Simulation summary

formula & symmetry & system & theory & remark & result & measured \\
\hline
TiO2 & Pnma & - & DFT-r2SCAN & - & volume 9.8 Å³/atom & volume = 11.43 Å³/atom (diffraction) \\
ordered Mg$_{0.4}$Cd$_{0.6}$Se & R$\bar{3}$m, No. 166 & +5.4% shear deformation between [1$\bar{1}$00] and [11$\bar{2}$0] & DFT-r2SCAN & - & lowest optical phonon at the zone centre (negative if imaginary) 36.06 cm⁻¹ & - \\
MgY$_2$In & Fm$\bar{3}$m, No. 225 & - & r2SCAN-L & - & volume 26.3 Å³/atom & - \\
TaPSe & Immm, No. 71 & - & SevenNet-0 (machine-learned potential) & without LO-TO splitting & highest zone-center phonon 386 cm-1 & - \\
YSeI & Pmmn, No. 59 & - & optB88-vdW & - & computed smallest direct gap 2.152 eV & - \\
BeZnSe$_2$ & R$\bar{3}$m, No. 166 & - & r2SCAN+D3(BJ) & - & density of states within about 0.2 eV of the Fermi level 0.134 states/eV per atom & - \\
ordered PtI$_{1.25}$Br$_{0.75}$ & P1, No. 1 & - & DFT-r2SCAN & - & highest zone-centre vibration of the computed cell 228.1 cm⁻¹; energy of mixing from PtI2 and PtBr2 in the P21/c structure 6.013 meV/atom & - \\
AlCo$_6$P$_4$ & P$\bar{6}$m2, No. 187 & - & DFT-r2SCAN & - & resistivity at 300 K 90.4 μΩ cm & - \\
YFAt$_2$ & Cm, No. 8 & - & PET-MAD-S 1.6+D3(BJ) (machine-learned potential) & - & highest zone-centre vibration of the computed cell 319.8 cm⁻¹ & - \\
ZnAg$_6$Al & P$\bar{6}$m2, No. 187 & - & DFT-r2SCAN & - & density of states within about 0.2 eV of the Fermi level 0.308 states/eV per atom & - \\
Ru2PtNi & Cmmm & - & DFT-HSE06 & - & bulk modulus 301 GPa & - \\
Ti3SeO5 & P31m & - & DFT (LDA) & - & lowest optical phonon at the zone centre (negative if imaginary) 61.37 cm⁻¹ & - \\
chalcopyrite CuBS$_2$ & - & - & DFT-PBEsol & - & volume 13.8 Å³/atom & - \\
InGaAlSb$_3$ & Cc, No. 9 & - & PBE0 & - & computed band gap 1.52 eV & - \\
ordered Cs$_{0.5}$Rb$_{0.5}$AuTeSe$_2$ & C2, No. 5 & +1% uniaxial deformation along [100], cell otherwise fixed & DFT-r2SCAN & - & energy relative to the unstrained cell 0.387 meV/atom; uniaxial stress, positive in tension 0.356 GPa & - \\
ZnWN$_2$ & P6$_3$/mmc, No. 194 & - & SevenNet-l3i5 (machine-learned potential) & - & volume 10.1 Å³/atom & - \\
Mg$_2$ZnO$_3$ & Immm, No. 71 & pressurized to 4 GPa & DFT-r2SCAN & - & mean lattice thermal conductivity at 300 K 23.53 W/(m K); mean lattice thermal conductivity at 300 K with a single isotope of each element 24.27 W/(m K) & - \\
PtCu$_2$ & Fm$\bar{3}$m, No. 225 & keeping the PtAl$_2$ lattice & DFT-r2SCAN & without LO-TO splitting & highest zone-center phonon 160 cm-1 & - \\
Tl$_2$H$_2$TeSe & P$\bar{1}$, No. 2 & - & r2SCAN+D3(BJ) & - & electron effective mass 0.23 m_e & - \\
ordered ZrIn$_{0.5}$Ga$_{0.5}$ & P4/mmm, No. 123 & - & DFT-r2SCAN & - & volume 20.3 Å³/atom & - \\
PtSeTe & P21/m & - & r2SCAN+rVV10 & - & volume 22.9 Å³/atom & - \\
Na$_3$Nb$_2$BiO$_9$ & P$\bar{3}$m1, No. 164 & - & optB88-vdW & - & volume 13.3 Å³/atom & - \\
Ni5Ge & P2/m & - & PBEsol+DMFT & - & computed band gap 0.00 eV & - \\
wolframite-type MgMoO4 & P2/c & - & DFT-r2SCAN & doubtful: it includes the strain energy of another functional's geometry & formation energy -2.54 eV/atom & MgMoO4 (C2/m): formation enthalpy = -329.9 kcal/mol (298 K) \\